Simulation summary

Q: What does r²SCAN give for Nb11Mo in #65?
A: The unit-cell parameter a is 4.642 Å, the length of lattice vector b is 13.99 Å, the c-axis lattice parameter is 6.571 Å, the density ρ is 8.698 g/cm³ and the average nearest-neighbour interatomic distance is 2.824 Å.

Task: estimate the HSE result for wolframite-type ScTaO4 in P2/c (+2.4% uniaxial strain along [010]).
Answer: unit-cell parameter a 4.752 Å, length of lattice vector b 5.836 Å, c-axis lattice parameter 5.100 Å, density ρ 6.810 g/cm³, average nearest-neighbour interatomic distance 1.954 Å and shortest Ta–X distance (X in the first shell) 1.893 Å

Q: What does HSE give for LuSiNO2 in #74?
A: The unit-cell parameter a is 5.038 Å, the length of lattice vector b is 7.197 Å, the c-axis lattice parameter is 5.144 Å, the density ρ is 8.871 g/cm³ and the average nearest-neighbour interatomic distance is 1.905 Å.

Task: estimate the r²SCAN result for Cr4NiGaC2 in #187 (-0.75% axial strain in the [11-20] direction).
Answer: unit-cell parameter a 2.823 Å, c-axis lattice parameter 12.27 Å, density ρ 7.102 g/cm³, average nearest-neighbour interatomic distance 2.100 Å, shortest Ni–X distance (X in the first shell) 2.530 Å and longest Ni bond length in the first coordination shell 2.823 Å

Q: What does GGA-PBEsol give for CaGaPb in #194?
A: The unit-cell parameter a is 4.564 Å, the c-axis lattice parameter is 17.23 Å, the density ρ is 6.775 g/cm³ and the average nearest-neighbour interatomic distance is 2.918 Å.

When Ba2Fe2OSe2F2 (I4/mmm) is measured, a = 4.195, c = 19.522 Å (293 K, X-ray diffraction).
Task: estimate the r²SCAN result for Ba2Fe2OSe2F2 in #139.
Answer: unit-cell parameter a 4.173 Å, c-axis lattice parameter 19.73 Å, density ρ 5.781 g/cm³ and average nearest-neighbour interatomic distance 2.466 Å

Task: estimate the r²SCAN result for Tl2RuCl2Br4 in #12.
Answer: unit-cell parameter a 11.96 Å, length of lattice vector b 7.409 Å, c-axis lattice parameter 7.549 Å, density ρ 5.717 g/cm³, average nearest-neighbour interatomic distance 2.625 Å and β (conventional cell) 128.5 degrees

Q: What does r²SCAN give for BaSrRu2O6 in #44 (+1.5% axial strain in the [001] direction)?
A: The unit-cell parameter a is 5.590 Å, the length of lattice vector b is 7.902 Å, the c-axis lattice parameter is 5.741 Å, the density ρ is 6.851 g/cm³, the average nearest-neighbour interatomic distance is 2.122 Å and the shortest Sr–X distance (X in the first shell) is 2.575 Å.